Calculated properties

ordered In<sub>0.5</sub>Ga<sub>0.5</sub>N [P3m1, trigonal]; PW91; theoretical bandgap: 0.24 eV; vs lab value: In0.5Ga0.5N (alloy, wurtzite, P63mc): band gap 1.75 eV (film, 295 K, optical absorption)
Na4B2O5 [C2/c], +2% biaxial strain in the (100) plane; HSE06@PBE; theoretical bandgap: 5.22 eV